tetragonal Nb4CrFeB4 (P4/m) | DFT-r2SCAN | density of states within about 0.2 eV of the Fermi level: 0.321 states/eV per atom | spin polarisation near the Fermi level: 0.99 % | largest spin moment on one atom: 2.204 μB
cubic Ti6InBi (Pm-3) | DFT-PBEsol | volume: 17.7 Å³ per atom
cubic PbSiO4 (F-43m), cell parameters taken from SnSiO4 | DFT-HSE06 | mean distance to the nearest neighbour: 1.634 Å | mean distance from the Pb site to its 4 nearest neighbours: 1.931 Å
hexagonal Cr2FeN (P63/mmc) | PET-OMat-S (machine-learned potential) | formation energy: -0.14 eV per atom
hexagonal Sc2V3Fe (P63/mmc) | DFT-r2SCAN | lowest optical phonon at the zone centre (negative if imaginary): -79.11 cm⁻¹
InGeBi (Cm) | DFT-PBEsol | formation energy: 0.12 eV per atom
tetragonal Nb8Co (I4/mmm) | DFT-PBEsol | density of states within about 0.2 eV of the Fermi level: 0.892 states/eV per atom
monoclinic MoIrNi (P21/m), (001) biaxial strain, ε = -0.5% | SevenNet-l3i5 (machine-learned potential) (remark: doubtful: it relaxed to a cell whose proportions differ from the given one's by over 8%) | energy relative to the unstrained cell: 0.287 meV/atom | mean in-plane stress, positive in tension: -0.734 GPa
monoclinic InB3NP3 (Pm), at a pressure of 3 GPa | DFT-r2SCAN (remark: doubtful) | refractive index at 589 nm: 2.966 | extinction coefficient at 589 nm: 1.401
hexagonal CoPd5 (P-6m2), (0001) biaxial strain, ε = -0.8% | DFT-PBEsol | volume: 13.9 Å³ per atom
triclinic C3H5N9 (P-1), at a pressure of 1.5 GPa | HSE06+BSE | binding energy of the lowest direct exciton: 1.276 eV | energy of the lowest bright exciton: 3.651 eV | refractive index at 589 nm with excitons: 1.825
Hf3TaAl2C2 (P-3m1), P-3m1 order with 17% unlike pairs | DFT-HSE06 | density of states within about 0.4 eV of the Fermi level: 0.236 states/eV per atom
hexagonal nickel disulphide (NiS2) (P63mc) | HSE06+D3(BJ) | volume: 15.3 Å³ per atom [experiment: NiS2 (Pa-3): volume = 15.24 Å³/atom (135 K, diffraction)]
Ag2Au6GeSb (C2) | DFT-PBEsol | calculated band gap: 0.00 eV
W3Ru4Ti (I4/mmm) | PET-OMat-S (machine-learned potential) | bulk modulus: 265 GPa
rhombohedral H6SeSBr2 (R3m), (0001) biaxial strain, ε = -1% | HSE06+D3 | lattice constant a: 5.498 Å | lattice constant c: 18.96 Å | density: 2.779 g/cm³ | mean distance to the nearest neighbour: 1.607 Å | shortest distance from Br to its first shell of neighbours: 2.226 Å | longest distance from Br to its first shell of neighbours: 2.263 Å